Within SevenNet-l3i5 (machine-learned potential), CsBa2PI2 (P-6m2) is found to have a single-crystal elastic constant C44 of 8.15 GPa, a Poisson's ratio (Voigt–Reuss–Hill average) of 0.261, a polycrystalline longitudinal elastic wave velocity vl of 2.772 km/s, a polycrystalline shear wave velocity of 1.576 km/s and a Debye temperature ΘD from the average sound velocity of 145.5 K.

Within PBE0@PBE, orthorhombic Ta2O5 (Pmm2, no. 25) is found to have a calculated Eg of 4.55 eV. In experiments on Ta2O5 (phase not stated), the band gap is 3.9 eV.

Within PBE, beta-CuCl (+1% strain applied along the [1-100] axis) (remark: without LO-TO splitting) is found to have a highest-frequency Γ mode without LO–TO splitting of 246 cm^-1. As measured, unstrained CuCl (F-43m) has a highest zone-centre phonon of 173 cm⁻¹ (single crystal, 80 K, Raman).

Within EAM (force field), tetragonal WNiCuAl (P4mm, no. 99) (remark: doubtful: it relaxed to a cell whose proportions differ from the given one's by over 8%) is found to have a wavenumber of the lowest-lying optical phonon at the Brillouin zone centre (negative if imaginary) of 151.5 cm^-1.

Within PET-MAD-S 1.6 (machine-learned potential), monoclinic WNb3Si4 (Pm, no. 6) (remark: doubtful: it relaxed to a cell whose proportions differ from the given one's by over 8%) is found to have a G_VRH of 107.5 GPa and a Hill-averaged Young's modulus of 273.1 GPa.

Within LDA, a sheet of W2S3Se is found to have a calculated Eg of 1.87 eV.

rhombohedral Co3Ir2Si10 (R-3m, no. 166) ((010)-plane biaxial strain: -2.4%) was studied in PBEsol, where its mean density of states in a window of roughly ±0.4 eV centred on EF equals 0.329 states/eV per atom, its energy relative to the unstrained structure equals 13.96 meV atom⁻¹ and its mean biaxial stress (tension positive) equals -7.091 GPa.

Within PBE+D3(BJ), monoclinic ordered TaS0.75Se1.25 (Pm, no. 6) ((001)-plane biaxial strain: -0.5%) is found to have an energy relative to the unstrained structure of 0.972 meV atom⁻¹ and a mean biaxial stress (tension positive) of -1.160 GPa.

Within PET-OMat-S (machine-learned potential), tetragonal TaMoC2 (P4/mmm, no. 123) is found to have a volume per atom of 10.8 Å³ per atom.

Within PBEsol, orthorhombic Hf2CoPt3Si4 (C222, no. 21) is found to have a magnetic moment per atom of 0.07 μB/atom.

TiMo2VS8 (P-6m2) was studied in PBE+D3(BJ), where its magnetic moment per atom equals 0.07 μB/atom.

Within PET-OMat-S (machine-learned potential), orthorhombic YScIn2N4 (Fmmm, no. 69) (-1.5% strain applied along the [010] axis) is found to have a volume per atom of 13.0 Å³ per atom.